Simulation summary

formula	symmetry	case	observed	theory	bulk modulus B0 [GPa]
ordered CuAlS1.5Se0.5	C2, #5	-	-	PET-MAD-S 1.6+D3(BJ) (machine-learned potential)	82
CoMo2	Fmmm, #69	-	-	MACE-MPA-0 (machine-learned potential)	241
aluminum	-	-	bulk modulus = 76.9 GPa (face-centred cubic, literature experiment)	PBE	78
CdHgZnS3	P3m1, #156	-	-	PBE	56
CsCl-type PdAl	-	-	-	r²SCAN	173
InGaSb2	P3m1	-	-	PBE	39
Al3PAs2	P3m1, #156	constrained to the Ga3PAs2 lattice	-	PBEsol	81
ordered ZnSn0.5Si0.5O3	R3, #146	-	-	rigid-ion Morse (force field)	159
ordered Tl2Ge0.5Sn0.5F6	P-3m1, #164	-	-	MACE-MPA-0 (machine-learned potential)	25
Y2Sc3N5	C2/m, #12	-	-	PET-OMat-S (machine-learned potential)	170
niobium	-	-	bulk modulus = 170.2 GPa (298 K, isothermal)	LDA	193
W	Im-3m	-	bulk modulus = 311 GPa (bcc, single crystal, 300 K, adiabatic)	LDA	347
rocksalt cadmium selenide	-	initially in the B1 phase	bulk modulus = 74 GPa (6-coordinate, high-pressure phase)	PBE+D4	67
Ga3Al3NAs5	Pmm2	-	-	MACE-MPA-0 (machine-learned potential)	73
TlSe-type KInS2	I4/mcm	-	-	MACE-MPA-0 (machine-learned potential)	24
zinc-blende SiGe	F-43m	-	-	vdW-DF-cx	74
SrSc2ZrO6	Pmc2_1, #26	-	-	MACE-MPA-0 (machine-learned potential)	156
Zr2VRu3Si3	Amm2	-	-	MACE-MPA-0 (machine-learned potential)	206
Ba2HfTe4	I4/mmm, #139	-	-	PET-OMat-S (machine-learned potential)	36
rock-salt YS	Fm-3m	-	bulk modulus = 93 GPa (powder, high-pressure energy-dispersive XRD)	optB88-vdW	100
Al3As2Sb	P3m1, #156	-	-	vdW-DF-cx	63
KSn2AsBr2	P-6m2, #187	-	-	rev-vdW-DF2	31
Hf6CN3	Pm, #6	-	-	PET-OMAD-S (machine-learned potential)	188
MgBeZn2S4	R3m	-	-	PET-MAD-S 1.6 (machine-learned potential)	72
Ru3Sb	Pm-3m	on the lattice of Ni3Sb	-	PBE	455
simple cubic Bi	Pm-3m	-	Bi (trigonal, R-3m): bulk modulus = 32.5 GPa (single crystal, 300 K, Reuss value from single-crystal elastic constants)	PBEsol	54
ordered RuGe0.5Si0.5	Pmn2_1, #31	-	-	MACE-MPA-0 (machine-learned potential)	196
In2NAs	P-4m2	-	-	PET-OMAD-S (machine-learned potential)	82
Li3Au	Fm-3m	-	-	revPBE+D3(BJ)	47
ScGaAl4N6	Cm, #8	-	-	PET-OMAD-S+D3(BJ) (machine-learned potential)	189
In2NSe	R-3m, #166	-	-	PET-OMat-S (machine-learned potential)	87
InAl2P3	P3m1	-	-	PET-OMAD-S (machine-learned potential)	76